Simulation summary

According to r2SCAN meta-GGA, Ga$_4$AlAs$_2$P$_3$ (Imm2) has a harmonic mean of the directional hole effective masses of 0.215 m_0.
According to DFT (PBEsol), CsSnFBr2 (P21/m) (at 3 GPa) has a volume per atom of 26.7 Å3/atom.
According to r2SCAN meta-GGA, WTiPd$_4$ (P4/mmm) has an ab-plane electron-phonon resistivity at 300 K of 17.90 μΩ cm, a c-axis ρ$_e$-ph at 300 K of 49.62 μΩ cm, an electron-phonon interaction constant lambda of 0.578 and a mean free path of electrons at 300 K of 5.652 nm.
At the HSE06+D3(BJ) level, HfTh$_2$O$_3$I$_6$ (Cm) shows a bulk modulus B$_0$ of 51 GPa.
According to SevenNet-0 (machine-learned potential), Be$_4$Se$_3$O (P-43m) has a C11 of 123.0 GPa, a C12 of 50.38 GPa and a C44 of -8.25 GPa.
According to r2SCAN meta-GGA, InAlN2 (R-3m) (at 10 GPa) has an a-axis length of 3.034 Å, a lattice constant c of 15.09 Å, a volumetric mass density of 7.035 g cm⁻³, a mean nearest-neighbour (NN) spacing of 2.111 Å, a shortest N nearest-neighbour distance of 2.062 Å and a longest N–X distance (X = first-shell neighbor) of 2.259 Å.
At the DFT (PBEsol) level, Al$_2$ScZn (F-43m) shows a formation energy of -0.16 eV per atom.
At the HISS level, AgCuF6 (P312) shows a computed band gap E$_g$ of 3.28 eV.
According to DFT-LDA, TaNbC$_2$ (I4$_1$/amd) (remark: doubtful: it includes the strain energy of another functional's geometry) has a formation energy of -0.64 eV per atom.
At the evGW@r2SCAN level, KCaClBr2 (Cmcm) shows a computed band gap E$_g$ of 8.41 eV.
At the r2SCAN+D3(BJ) level, Rb$_2$CsTcO$_4$ (I-4) (remark: without LO-TO splitting) shows a highest phonon wavenumber at q = 0 (without LO–TO splitting) of 803 1/cm.
At the DFT-LDA level, FeCoAl2 (Fm-3m) (at 10 GPa) shows a density of states within about 0.2 eV of the Fermi energy of 0.846 states/eV per atom and a mean carrier speed at the Fermi energy of 3.071 10⁵ m/s.
At the DFT (PBEsol) level, Ba2H2O2ClBr (P3m1) (on the lattice of Sr2H2O2ClBr) shows a lowest optical phonon frequency at Γ (imaginary shown as negative) of 37.14 1/cm.
At the DFT (PBEsol) level, Sr3Cu2O5 (Immm) shows a density of states within about 0.4 eV of the Fermi energy of 0.195 states/eV per atom, a Voigt–Reuss–Hill shear modulus of 63.51 GPa, an isotropic Young's modulus in the Voigt–Reuss–Hill (VRH) scheme of 160.4 GPa, a ν$_{VRH}$ of 0.263, a speed of sound (longitudinal, polycrystalline) of 5.884 km/s and a polycrystalline shear wave velocity of 3.336 km/s.
According to SevenNet-l3i5 (machine-learned potential), Ta$_3$Zr$_2$CN$_4$ (P3m1) has a volume per atom of 11.6 Å3/atom.
At the vdW-DF-cx level, MgYAg2 (Fm-3m) shows a density of states within about 0.2 eV of the Fermi energy of 0.772 states/eV per atom and a mean carrier speed at the Fermi energy of 4.842 10⁵ m/s.
At the LC-ωPBE level, Sr2CoZnO2Se2 (P3m1) (-1% uniaxial strain along [11-20]) (remark: not the ground state) shows a magnetic moment per atom of 0.38 μ_B/atom.
According to optB86b-vdW, Ti$_6$Al$_3$C$_2$N (Cm) has a density of states within about 0.4 eV of the Fermi energy of 0.460 states/eV per atom.
At the HSE06 hybrid DFT level, Co$_2$NbSi$_2$ (I4/mmm) shows a formation energy of -0.41 eV per atom.
According to DFT-LDA, MoMn$_2$Si (Fm-3m) (remark: without LO-TO splitting) has a highest phonon wavenumber at q = 0 (without LO–TO splitting) of 345 1/cm.
At the r2SCAN meta-GGA level, wolframite-type MgMoO4 (P2/c) shows an ε(0) of 14.5. In the lab, MgMoO4 (C2/m) shows a static permittivity of 7.07 (ceramic, at microwave frequency).
At the SevenNet-0 (machine-learned potential) level, KGaO$_2$ (I-42d) shows a volume per atom of 15.8 Å3/atom. Experiment gives KGaO2 (Pbca) a volume of 15.07 Å³/atom (diffraction).
According to rev-vdW-DF2, h-BN (P6$_3$/mmc) (uniaxially strained by +3.6% along [1-100]) has a volume per atom of 9.2 Å3/atom. When unstrained BN (P63/mmc) is measured, the volume is 9.04 Å³/atom (diffraction).
According to HSE06 hybrid DFT, Zn$_2$InNO$_2$ (Cmc2$_1$) has a computed band gap E$_g$ of 1.69 eV.
According to HSE06 hybrid DFT, MgZn$_2$F$_6$ (P-31m) has a computed E$_g$^dir of 7.366 eV.
According to SevenNet-l3i5 (machine-learned potential), Zn$_4$Pd$_2$GaAl (P-6m2) has a C44 of 12.82 GPa, a ν$_{VRH}$ of 0.414, a speed of sound (longitudinal, polycrystalline) of 4.341 km/s, a polycrystalline shear wave velocity of 1.666 km/s and an elastic Debye temperature θ$_D$ of 223.9 K.
According to mBEEF, C15 ZrCr$_2$ (Fd-3m) has a formation energy of 0.21 eV per atom.
At the r2SCAN meta-GGA level, Mg4Se3Te (Cm) (-0.5% uniaxial strain along [010]) shows an ε(0) of 7.0.
According to HSE06 hybrid DFT, GaAl$_3$AsSb$_3$ (P3m1) has a volume per atom of 27.7 Å3/atom.
At the r2SCAN meta-GGA level, CrWSb$_4$ (I422) shows a density of states within about 0.4 eV of the Fermi energy of 0.573 states/eV per atom, a spin polarisation in the vicinity of the Fermi level of 2.09 %, an ω$_{max}$(Γ) of the simulation cell of 183.6 1/cm, a max. atomic spin moment m$_s$ of 3.339 μ_B and an excess enthalpy over a mechanical mixture of I4/mcm CrSb$_2$ and I4/mcm WSb$_2$ of -11.92 meV atom⁻¹.
At the r2SCAN+D3(BJ) level, Sc3PdGa5 (P-62m) shows a density of states within about 0.2 eV of the Fermi energy of 0.243 states/eV per atom.
At the r2SCAN meta-GGA level, BaPbF$_6$ (R-3) ([1-100], [0001] shear strain component = +4.5%) shows an ε(0) of 9.7.